First-principles data

Formula	Symmetry	System	Theory	Remark	Result	measured
CoSiV	F-43m	-	DFT-PBEsol	-	V/N 12.8 Å3/atom	CoSiV (Pnma): volume = 12.23 Å³/atom (293 K, diffraction)
Mg2Zn3Se4Te	R3m	-	DFT-r2SCAN	-	lowest ω_opt(Γ) (< 0 if imaginary) 29.21 cm-1; lattice thermal conductivity at room temperature, averaged over x, y and z 7.784 W/m·K; lattice contribution to the thermal conductivity normal to the c axis at room temperature 9.161 W/m·K; average lattice thermal conductivity of the isotopically pure crystal at room temperature 8.167 W/m·K	-
InLuMg2Y2	P-3m1	-	r2SCAN+SOC	-	V/N 26.3 Å3/atom	-
F3Na	R-3m	-	DFT-HSE06	-	calculated Eg^dir 4.659 eV	-
Au2GaZr3	P4/mmm	-	PET-OMat-S (machine-learned potential)	-	lowest ω_opt(Γ) (< 0 if imaginary) 58.40 cm-1	-
Cl4La4SSe3	Pm	-	DFT-HSE06	-	bulk modulus B 66 GPa	-
HfPt8Zr3	Immm	-	DFT-PBEsol	-	V/N 17.0 Å3/atom	-
yavapaiite-type GeO8P2Sr	C2/m	-	r2SCAN+D3(BJ)	-	ε(0) 10.3	-
CLa2N2O2	P-3m1	-	DFT-PBEsol	-	V/N 16.2 Å3/atom	-
AsGeLa2Pd2	P-6m2	external pressure of 4 GPa	DFT-r2SCAN	-	lowest ω_opt(Γ) (< 0 if imaginary) 40.39 cm-1	-
Cl6KNa2Y	R3	-	DFT-r2SCAN	-	bulk modulus B 20 GPa	-
LiTiRhGe	F-43m	-	LMBJ	-	electron effective mass m* 0.77 m0	-
HfS6Zr2	C2/m	-	rVV10	-	V/N 23.0 Å3/atom	-
AlN4Sc3	R-3m	(0001) plane strained biaxially by +2%	DFT-HSE06	-	calculated Eg^dir 2.699 eV	-
As2O2Se	I4/mmm	-	MACE-MPA-0 (machine-learned potential)	-	C11 148.6 GPa; C12 127.0 GPa; C13 39.93 GPa; C33 116.4 GPa; C44 -2.43 GPa	-
GaMnPt2	P4/mmm	-	PBEsol+DMFT	not the ground state	long-time d-shell moment in the paramagnet (maximum over sites) 3.852 μB; largest instantaneous d-shell magnetic moment 3.959 μB	-